cubic TiO₂ (space group Fd-3m), +2.4% biaxial strain in the (001) plane; DFT (PBE); theoretical energy gap 3.2 eV [experimental value: unstrained TiO2 (anatase, I41/amd): band gap 3.2 eV]
monoclinic Cu₂InGaO₄ (space group C2/m), at 2.5 GPa; AM05; theoretical energy gap 0.6 eV
trigonal Cd₃Zn₃S₅Se (space group P3m1), +2% uniaxial strain along [11-20]; DFT (PBEsol); theoretical energy gap 1.1 eV
monoclinic SnSi₇Ge₈ (space group Cm), +2.4% biaxial strain in the (100) plane, other dimensions held; HSE06@PBE; theoretical energy gap 0.5 eV
orthorhombic In₃GaSbAs₃ (space group Pmm2), +2% biaxial strain in the (001) plane, other dimensions held; r2SCAN meta-GGA; theoretical energy gap 0.0 eV
rhombohedral InAlO₃ (space group R32), -2.25% biaxial strain in the (11-20) plane; mBJ; theoretical energy gap 4.1 eV
orthorhombic Ta₂O₅ (space group Cmmm), +2.4% biaxial strain in the (010) plane; DFT (PBEsol); theoretical energy gap 1.9 eV [experimental value: unstrained Ta2O5 (phase not stated): band gap 4.0 eV (approximate)]
trigonal Cd₃MgZn₂O₆ (space group P31m); HSE06 hybrid DFT; theoretical energy gap 1.8 eV
orthorhombic InGa (space group Aem2), +1.2% uniaxial strain along [001]; r2SCAN meta-GGA; theoretical energy gap 0.0 eV
monoclinic PbTiTa₂Se₈ (space group Cm); HSE06 hybrid DFT (remark: doubtful: the step to a band edge, which was taken from another method's bands, may not hold here); theoretical energy gap 0.4 eV
rhombohedral LiF₂H (space group R-3m), +2% biaxial strain in the (0001) plane; PBE+D3(BJ); theoretical energy gap 8.1 eV
tetragonal Li₂CaSi (space group P4/mmm), P4/mmm order with 67% unlike pairs; TPSS; theoretical energy gap 0.0 eV
rhombohedral PbHgSSe (space group R3m); DFT (PBEsol); theoretical energy gap 0.5 eV
PbGeO3 (space group Pm-3m), +1% uniaxial strain along [001]; HSE06 hybrid DFT; theoretical energy gap 0.8 eV [experimental value: PbGeO3 (phase not stated): optical gap 3.94 eV (powder, nanostructure, flower-like microstructures of nanorods 100-300 nm wide, optical absorption edge)]
trigonal AlBN₂ (space group P3m1), +1% biaxial strain in the (0001) plane; HSE06@PBE; theoretical energy gap 5.7 eV
hexagonal TlGaSeTe (space group P-6m2); HSE06 hybrid DFT (remark: doubtful: the step to a band edge, which was taken from another method's bands, may not hold here); theoretical energy gap 0.0 eV
monoclinic Sc₂GeSiO₇ (space group Cm); DFT (PBEsol); theoretical energy gap 4.5 eV
Y3TlZnP4 (space group P-43m); HSE06@PBE; theoretical energy gap 1.5 eV
tetragonal TaNiAl₂ (space group I4/mmm); PW91; theoretical energy gap 0.0 eV
trigonal WMoSe₂Te₂ (space group P3m1), +4.5% shear strain between [11-20] and [0001]; GLLB-SC; theoretical energy gap 1.0 eV
trigonal Zn₄S₃Se (space group P3m1), -1% biaxial strain in the (0001) plane; PBE0@PBE; theoretical energy gap 3.2 eV
tetragonal SrAl₂TiO₆ (space group I-42m); AM05; theoretical energy gap 1.4 eV
Sc3InN4 (space group Pm-3m); r2SCAN0; theoretical energy gap 2.4 eV
Sc2Te3, sheet; DFT (PBEsol); theoretical energy gap 0.4 eV